Computed values

compound & symmetry & system & experiment & method & remark & calculated band gap [eV] \\
\hline
Pb3HfSn2S9 & No. 65 & - & - & LAK & - & 0.00 \\
dialuminum trisulfide (Al2S3) & No. 9 & - & Al2S3 (α, P61): band gap = 4.1 eV (300 K) & PW91 & - & 2.83 \\
SnGe3 & No. 156 & under +1.5% shear between [1-100] and [11-20] & - & HSEsol & doubtful: the step to a band edge, which was taken from another method's bands, may not hold here & 0.00 \\
MoSSe & - & free-standing 2D crystal, uniaxially strained in-plane by +1.5%, normal to a shortest lattice vector & - & GFN1-xTB (tight binding) & - & 1.15 \\
CdZnBr4 & - & free-standing 2D crystal & - & DFT-PBEsol & - & 3.40 \\
GeCrTe3 & - & free-standing 2D crystal & - & HSE03 & - & 0.68 \\
Ni3Ga2Sn2 & No. 8 & +2% [100] uniaxial strain, lateral dimensions fixed & - & r2SCAN+rVV10 & - & 0.00 \\
WMoO6 & No. 225 & under biaxial strain of +2% in the (001) plane & - & PW91 & doubtful: the gap is so narrow that the bands may be crossed or inverted & 0.03 \\
BiScS3 & - & free-standing 2D crystal & - & DFT-PBEsol & - & 2.02 \\
ScBN2 & R3 & - & - & r2SCAN+D3(BJ) & - & 0.98 \\
MgCd2CoO4 & P3m1 & - & - & DFT (LDA) & not the ground state & 0.00 \\
KLiH2O2 & No. 5 & - & - & revPBE+D3(BJ) & - & 3.59 \\
ZrSn3Se8 & No. 164 & +3% strain applied along the [1-100] axis & - & DFT (LDA) & - & 0.00 \\
GaInAsSb & No. 160 & +3% strain applied along the [0001] axis & - & DFT (LDA) & - & 0.00 \\
Al5InSb6 & No. 157 & under biaxial strain of +1% in the (0001) plane & - & HSE06@PBE & - & 1.34 \\
TiSi2O6 & No. 5 & - & - & GW (G0W0 from PBE) & - & 7.22 \\
BiSbSe3 & - & free-standing 2D crystal & - & DFT-HSE06 & - & 1.16 \\
SnSi4C5 & No. 156 & +4.5% strain applied along the [11-20] axis & - & GW (G0W0 from PBE) & - & 1.36 \\
CdHgTe2 & Cm & - & - & r2SCAN+D3(BJ) & - & 0.20 \\
gallium monophosphide (GaP) & No. 166 & at a pressure of 12 GPa & GaP (cubic, F-43m) at ambient pressure: band gap = 2.26 eV (300 K) & HSE06@PBE & - & 1.28 \\
ScV2CoH6 & No. 38 & - & - & r2SCAN+rVV10 & - & 0.00 \\
SrZn2Sb2 & No. 164 & at a pressure of 4 GPa & SrZn2Sb2 (P-3m1) at ambient pressure: band gap = 0.27 eV (polycrystal, thermal gap from the Seebeck maximum) & r2SCAN+D3(BJ) & doubtful: so small a gap may close between the k-points & 0.10 \\
Ag2AsO3F & No. 15 & -1.5% strain applied along the [100] axis & - & DFT-PBEsol & doubtful: the gap is so narrow that the bands may be crossed or inverted & 0.06 \\
Y2ScInN4 & No. 12 & (100) in-plane biaxial strain of +2%, no out-of-plane cell relaxation & - & PW91 & - & 0.93 \\
carborundum (SiC) & No. 25 & (100) in-plane biaxial strain of +4.5%, no out-of-plane cell relaxation & unstrained SiC (3C): band gap = 2.3 eV (indirect; same value listed for 0 K and room temperature) & DFT (LDA) & - & 0.00 \\
BaSrZr2O6 & No. 123 & at a pressure of 4.5 GPa & - & DFT-PBEsol & - & 3.28 \\
scandium monotelluride (ScTe) & No. 194 & +3% strain applied along the [11-20] axis & - & DFT-PBE & - & 0.00 \\
yttrium digermanate (Y2Ge2O7) & No. 12 & lattice fixed to that of Y2Si2O7 & - & HSE06@PBE & - & 6.16 \\
Cd2ZnSeTe2 & No. 44 & under +2.25% shear between [010] and [001] & - & HSE06@PBE & - & 1.49 \\
CaGa & No. 63 & lattice fixed to that of CaSi & - & DFT (LDA) & - & 0.00 \\
Fe5Co3 & No. 12 & under biaxial strain of -2.4% in the (001) plane & - & DFT-PBEsol & - & 0.00 \\
SrPbTi2O6 & No. 123 & - & Pb0.5Sr0.5TiO3 (alloy): optical gap = 3.55 eV (film) & DFT-PBE & - & 1.88 \\